- monoclinic Pb4SSe2Te (space group P2/m): TPSSh calculated band gap 0.63 eV
- tetragonal Au6NiBi (space group P4/mmm): HSE03 density of states within about 0.2 eV of the Fermi level 0.292 states/eV per atom, shear modulus (Hill average) 13.52 GPa, Young's modulus (Hill average) 39.10 GPa, elastic constant C11 135.0 GPa, elastic constant C12 114.7 GPa, elastic constant C13 114.5 GPa
- orthorhombic CdSn2S3 (space group Cmcm): DFT (LDA) (remark: doubtful: it includes the strain energy of another functional's geometry) energy relative to the I4/mmm order -4.740 meV/atom
- tetragonal CoAg (space group P4/nmm): MACE-MPA-0 (machine-learned potential) (remark: without LO-TO splitting) highest zone-center phonon frequency 216 cm-1
- monoclinic C22F14 (space group C2/m), pressure: 8 GPa: r2SCAN+rVV10 volume 9.6 Å³/atom; vs experiment: C22F14 (C2/m) at ambient pressure: volume 12.50 Å³/atom (diffraction)
- tetragonal Fe3MnNi12 (space group P4/mmm): DFT-PBEsol (remark: without LO-TO splitting) highest zone-center phonon frequency 294 cm-1
- Te2Se (space group R3m): HSE06+D3 calculated smallest direct gap 1.096 eV
- tetragonal AgCuIn2S4 (space group I-42m): N12 transverse speed of sound in a polycrystal 2.164 km/s, elastic Debye temperature 257.3 K